With PBEsol, we obtain for TaTiSi (P4/nmm, no. 129) (remark: without LO-TO splitting) a highest optical phonon frequency at Γ of 389 cm^-1.
Calculations on Mg2Lu2O5 (P63/mmc, no. 194) with PBEsol yield a V/N of 13.5 Å^3/atom.
With r²SCAN, we obtain for FrLiHgSe2 (I-4m2, no. 119) a V/N of 29.6 Å^3/atom.
Calculations on C6H6S6 (P21/c, no. 14) (at 3 GPa) with vdW-DF-cx (remark: doubtful) yield a hole eff. mass (directional harmonic avg.) of 3.772 m₀.
With PBEsol, we obtain for Ga4AlBP6 (P3m1, no. 156) a V/N of 18.7 Å^3/atom.
With vdW-DF2, we obtain for Pt5TiGe3 (Amm2, no. 38) (remark: doubtful: it includes the strain energy of another functional's geometry) a ΔEf of -0.23 eV/atom.
With vdW-DF, we obtain for NbMoWReSe8 (Pmm2, no. 25) a ΔEf of -0.48 eV/atom.
With r²SCAN, we obtain for K2NaLaF6 (I4/m) (-1.5% biaxial strain in the (001) plane) a V/N of 17.1 Å^3/atom.
Calculations on C12H14Cl2N2O8 (P-1) (at 4.5 GPa) with rVV10 yield a V/N of 8.4 Å^3/atom. Experiment gives C12H14Cl2N2O8 (P-1) at ambient pressure a volume of 10.17 Å³/atom (120 K, diffraction).
With SOGGA, we obtain for Mg2ZnAl (P4mm, no. 99) a DOS within ~0.2 eV of EF of 0.406 states/eV per atom, a Fermi-surface average of vF of 8.580 10⁵ m/s and a ΔE relative to P63/mmc of -35.98 meV atom⁻¹.
Calculations on IrAuS4 (P2/m, no. 10) with PBEsol yield a ΔEf of -0.33 eV/atom.
Calculations on C6H9N3Te2 (P21, no. 4) with PET-MAD-S 1.6+D3(BJ) (machine-learned potential) yield a ΔEf of 0.03 eV/atom.
With rev-vdW-DF2, we obtain for Re2GaC (P-6m2, no. 187) (remark: doubtful: it includes the strain energy of another functional's geometry) a ΔE relative to P63/mmc of -152.9 meV atom⁻¹.
Calculations on PdAuAg2Si6 (P2, no. 3) with r²SCAN yield a ΔEf of 0.20 eV/atom.
Calculations on GeFBr (C2/m) with r2SCAN+rVV10 yield a computed minimum direct band gap of 3.134 eV.
Calculations on K2NbVS4 (P-6m2) with PBEsol yield a bulk modulus B0 of 77 GPa.
With SG4, we obtain for Cs3Na3P2 (P3m1, no. 156) a ΔEf of -0.18 eV/atom.
With SevenNet-l3i5 (machine-learned potential), we obtain for Ni6Pd2Sn3Sb (Pmm2, no. 25) (+1% uniaxial strain along [001], other dimensions held) an E_strain of 0.974 meV atom⁻¹ and a uniaxial stress (+ tensile, − compressive) of 1.887 GPa.
Calculations on W2Ta2C3 (C2/m) with MACE-MPA-0 (machine-learned potential) yield a frequency of the lowest Γ-point optical mode (negative values denote imaginary frequencies) of 88.16 cm^-1.
Calculations on BaRa2Sc3Si3H3 (R3, no. 146) with PBEsol (remark: doubtful: it relaxed to a cell whose proportions differ from the given one's by over 8%; without LO-TO splitting) yield a highest optical phonon frequency at Γ of 888 cm^-1.
With r²SCAN, we obtain for Ge7S5Se2 (R-3m, no. 166) (at 4 GPa) a V/N of 19.2 Å^3/atom.
With r²SCAN, we obtain for Pb2P2O7 (C2/m) a hole eff. mass (directional harmonic avg.) of 0.814 m₀ and a median energy of optical excitations of 8.775 eV.
Calculations on LiLuNiGe (F-43m, no. 216) with optB86b-vdW yield an elastic tensor component C44 of 66.06 GPa, a Poisson's ratio νH in the Hill approximation of 0.259, a polycrystalline longitudinal sound velocity of 4.455 km s⁻¹, a polycrystalline transverse sound velocity of 2.541 km s⁻¹ and a θD^el of 342.4 K.
Calculations on RbKNaP (P63mc, no. 186) with SevenNet-l3i5 (machine-learned potential) yield a ΔEf of -0.27 eV/atom.
With GFN1-xTB (tight binding), we obtain for carborundum (P-4m2, no. 115) (-0.5% biaxial strain in the (001) plane) a V/N of 11.3 Å^3/atom. Experimentally, unstrained SiC (R3m) has a volume of 10.35 Å³/atom (diffraction).
With r²SCAN, we obtain for Al3BNP3 (Cm, no. 8) (+2% biaxial strain in the (010) plane, other dimensions held) a median energy of optical excitations of 5.244 eV, an E_strain of 10.71 meV atom⁻¹ and an average in-plane stress (tensile positive) of 5.345 GPa.
With rSCAN, we obtain for Li2MgC2O6 (R-3, no. 148) a ΔEf of -2.14 eV/atom.
With HSE12s, we obtain for LaCeCu2Si2 (P-6m2, no. 187) a computed band gap Eg of 0.00 eV.
Calculations on FePd4 (I4/m, no. 87) (spins up-up-down) with v2-sregTM yield a net magnetization of 0.29 Bohr magnetons per atom.
Calculations on CuSbS (Pmn21, no. 31) (on the lattice of CuSbSe) with r²SCAN yield an average nearest-neighbor distance ⟨dNN⟩ of 2.493 Å and a ⟨dNN⟩ (S site, 4-fold coordination) of 2.502 Å.
Calculations on Co3Ni (R-3m, no. 166) with MACE-MPA-0 (machine-learned potential) (remark: without LO-TO splitting) yield a highest optical phonon frequency at Γ of 241 cm^-1.
Calculations on Cs2ZrClBr5 (I4mm, no. 107) with HSE06 yield a computed minimum direct band gap of 4.035 eV.